Computed values

Q: What does PBEsol give for the (10$\bar{1}$0) facet of HfTi$_2$N$_3$ [P$\bar{3}$m1] (5.3-Å-thick slab)?
A: The N(E) within ~0.2 eV of E$_F$ is 0.534 states/eV per atom.

Task: estimate the PBEsol result for a sheet of InGaNSb [Cm] (2 layers).
Answer: N(E) within ~0.2 eV of E$_F$ 0.258 states/eV per atom

Q: What does rev-vdW-DF2 give for a sheet of Fe2SeTe [P4mm] (2 layers)?
A: The N(E) within ~0.2 eV of E$_F$ is 0.693 states/eV per atom, the degree of spin polarisation around E$_F$ is -1.44 % and the largest local spin magnetic moment μ$_{spin}$ is 1.760 μB.

Task: estimate the LDA result for a two-dimensional crystal of ordered Hf$_{0.5}$Ti$_{0.5}$Se$_2$ [C2/m] (layer count 1) (remark: doubtful).
Answer: N(E) within ~0.2 eV of E$_F$ 0.180 states/eV per atom

Task: estimate the PBE result for the (001) facet of ordered Zr$_{0.2}$Ti$_{0.8}$N [I4/m] (4.3-Å-thick slab) (remark: doubtful).
Answer: N(E) within ~0.2 eV of E$_F$ 0.482 states/eV per atom

Task: estimate the optB86b-vdW result for a (100) film of IrSi (about 8 Å thick, with Cu for the outermost Si).
Answer: N(E) within ~0.2 eV of E$_F$ 0.645 states/eV per atom

Q: What does vdW-DF-cx give for a two-dimensional crystal of Bi$_2$Pd [I4/mmm] (N = 4 layers)?
A: The N(E) within ~0.2 eV of E$_F$ is 0.405 states/eV per atom.

Task: estimate the PBE result for the (11$\bar{2}$0) facet of SrSi$_2$ [P$\bar{3}$m1] (4.0-Å-thick slab) (remark: doubtful).
Answer: N(E) within ~0.2 eV of E$_F$ 0.388 states/eV per atom

Q: What does r²SCAN give for the (010) facet of ordered Zr$_{0.5}$Ti$_{0.5}$C [Pmmn] (9.0-Å-thick slab)?
A: The N(E) within ~0.2 eV of E$_F$ is 0.140 states/eV per atom.

Task: estimate the revPBE result for a (0001)-oriented slab of VSi$_2$ (approx. thickness 8 Å, Ta instead of the outermost V).
Answer: N(E) within ~0.2 eV of E$_F$ 0.699 states/eV per atom

Q: What does PBE give for the (001) facet of rock-salt ZrN (13.7-Å-thick slab)?
A: The N(E) within ~0.2 eV of E$_F$ is 0.291 states/eV per atom.

Task: estimate the PBE result for the (100) facet of epsilon-Ag$_3$Sn [Pmmn] (9.8-Å-thick slab).
Answer: N(E) within ~0.2 eV of E$_F$ 0.277 states/eV per atom

Q: What does PBE give for the (010) surface of CoFe [Amm2] (6.0 Å film)?
A: The N(E) within ~0.2 eV of E$_F$ is 0.930 states/eV per atom, the degree of spin polarisation around E$_F$ is -61.98 % and the largest local spin magnetic moment μ$_{spin}$ is 2.811 μB.

Q: What does r2SCAN+rVV10 give for a two-dimensional crystal of SnMoS$_2$Se$_2$ [Pm] (N = 2 layers)?
A: The N(E) within ~0.2 eV of E$_F$ is 0.291 states/eV per atom.

Task: estimate the PBE result for the (010) surface of Fe3Co2Ni [Cmmm] (17.5 Å film).
Answer: N(E) within ~0.2 eV of E$_F$ 0.980 states/eV per atom, degree of spin polarisation around E$_F$ -71.79 % and largest local spin magnetic moment μ$_{spin}$ 2.932 μB

Q: What does PBEsol give for the (001) facet of NiBi$_2$ [C2/m] (21.8-Å-thick slab)?
A: The N(E) within ~0.2 eV of E$_F$ is 0.523 states/eV per atom.

Q: What does PBEsol give for the (100) facet of PtNi$_6$ [C2/m] (14.9-Å-thick slab)?
A: The N(E) within ~0.2 eV of E$_F$ is 1.625 states/eV per atom, the degree of spin polarisation around E$_F$ is -72.58 % and the largest local spin magnetic moment μ$_{spin}$ is 0.728 μB.

Q: What does WC give for ordered TiSi$_{0.5}$Ge$_{0.5}$ [C2/m]?
A: The N(E) within ~0.2 eV of E$_F$ is 0.520 states/eV per atom.

Q: What does LDA give for Hf$_3$CN$_2$ [Immm]?
A: The N(E) within ~0.2 eV of E$_F$ is 0.256 states/eV per atom.

Task: estimate the vdW-DF-cx result for L12 Ni$_3$Fe [Pm$\bar{3}$m].
Answer: N(E) within ~0.2 eV of E$_F$ 0.751 states/eV per atom, degree of spin polarisation around E$_F$ -59.51 % and largest local spin magnetic moment μ$_{spin}$ 2.916 μB
As measured, it has an ordered moment of 2.75 μB (for Fe, neutron diffraction).

Task: estimate the PBEsol result for the (001) facet of Ta$_4$InTe$_4$Se$_4$ [F$\bar{4}$3m] (16.5-Å-thick slab).
Answer: N(E) within ~0.2 eV of E$_F$ 0.444 states/eV per atom

Q: What does PBE give for a (101) film of MnGa (about 9 Å thick ({111} on the underlying cubic axes))?
A: The N(E) within ~0.2 eV of E$_F$ is 0.682 states/eV per atom, the degree of spin polarisation around E$_F$ is -29.63 % and the largest local spin magnetic moment μ$_{spin}$ is 2.994 μB.

Q: What does PBEsol give for the (11$\bar{2}$0) facet of θ-TaN [P$\bar{6}$m2] (4.4-Å-thick slab)?
A: The N(E) within ~0.2 eV of E$_F$ is 1.061 states/eV per atom.

Task: estimate the PBEsol result for the (11-20) surface of WC-type NbN [P-6m2] (7.3 Å film).
Answer: N(E) within ~0.2 eV of E$_F$ 0.549 states/eV per atom